First-principles data

Calculations on ZnMnFe4O8 (F-43m, No. 216) with r2SCAN+U yield a cell volume per atom of 11 A^3/atom.
With r2SCAN, we obtain for Mn2IrPtAl (Cmmm, No. 65) a formation energy of -0.7 eV atom⁻¹.
With PBE, we obtain for La2Mg2Ir3Si3 (P-4m2, No. 115) a cell volume per atom of 20 A^3/atom.
Calculations on MgCd2Pb (P4/mmm, No. 123) with r2SCAN yield a net spin moment of 0.0 Bohr magnetons per atom.
With r2SCAN, we obtain for CuCoMnO4 (Imma, No. 74) a cell volume per atom of 10 A^3/atom.
Calculations on Ti3B2S2 (P-6m2, No. 187) with PBE yield a net spin moment of 0.0 Bohr magnetons per atom.
With r2SCAN, we obtain for NaMgN (P213, No. 198) a theoretical density of 2.37 g/cm³, a formation energy ΔEcp relative to the most competing phases of 150 meV/atom and a crystal binding energy relative to isolated atoms of 2.91 eV atom⁻¹.
With r2SCAN+U, we obtain for CoVO4 (Imma, No. 74) (without spin polarization) a theoretical density of 4.66 g/cm³.
With HSE06, we obtain for SrAuSb (P63/mmc, No. 194) a theoretical density of 7.96 g/cm³ and a formation energy ΔEcp relative to the most competing phases of -192 meV/atom.
With PBE, we obtain for PtSnSe (Pmn21, No. 31) a formation energy of -0.5 eV atom⁻¹.
Calculations on CsFeO2 (Cmce) with PBE yield a largest atomic magnetic moment of 3.09 Bohr magnetons, a magnetization of 0.00 T and a FM stabilisation energy against the most favourable competing order of -598 meV per magnetic atom. In experiments on CsFeO2 (Pbca), the ordered moment is 3.9 μB (for Fe, neutron powder diffraction).
With r2SCAN, we obtain for Zr6FeSn2 (P-62m, No. 189) a theoretical density of 7.19 g/cm³, a formation energy ΔEcp relative to the most competing phases of 25 meV/atom, a crystal binding energy relative to isolated atoms of 5.42 eV atom⁻¹ and a total density of states (TDOS) at EF of 0.96 per eV per atom.
Calculations on Na2CuBe3P3 (R3m, No. 160) with r2SCAN+rVV10 yield a theoretical density of 2.69 g/cm³ and a crystal binding energy relative to isolated atoms of 3.62 eV atom⁻¹.
With r2SCAN, we obtain for Ca(O2)2 (P42/n) a formation energy of -1.2 eV atom⁻¹.
Calculations on double perovskite NiMnSc2O6 with r2SCAN+U yield a theoretical density of 5.05 g/cm³ and a formation energy ΔEcp relative to the most competing phases of 22 meV/atom.
With r2SCAN, we obtain for ReCoOsB2 (Imm2, No. 44) a net spin moment of 0.0 Bohr magnetons per atom.
Calculations on kyawthuite (bismuth antimonate) with r2SCAN yield a formation energy of -1.5 eV atom⁻¹.
Calculations on Cs2AgMgF6 (P4/mmm, No. 123) with r2SCAN yield a largest atomic magnetic moment of 0.30 Bohr magnetons, a magnetization of 0.00 T and a FM stabilisation energy against the most favourable competing order of -19 meV per magnetic atom.
Calculations on La2CAs (I-42d, No. 122) with r2SCAN yield a formation energy of -1.0 eV atom⁻¹.
Calculations on Mg2MnWO6 (Pc, No. 7) with r2SCAN+U yield a largest atomic magnetic moment of 4.15 Bohr magnetons, a magnetization of 0.00 T and a FM stabilisation energy against the most favourable competing order of -11 meV per magnetic atom.
Calculations on Li17Sr2 (P6/mmm) with r2SCAN yield a net spin moment of 0.0 Bohr magnetons per atom.
Calculations on MnNi6BeTe (Amm2, No. 38) with r2SCAN+rVV10 yield a formation energy of -0.2 eV atom⁻¹.
With r2SCAN+rVV10, we obtain for BaBiTeS2 (P21, No. 4) a cell volume per atom of 30 A^3/atom.
With PBE, we obtain for Na2CrCl4 (P21/c) a theoretical smallest direct gap of 1.04 eV.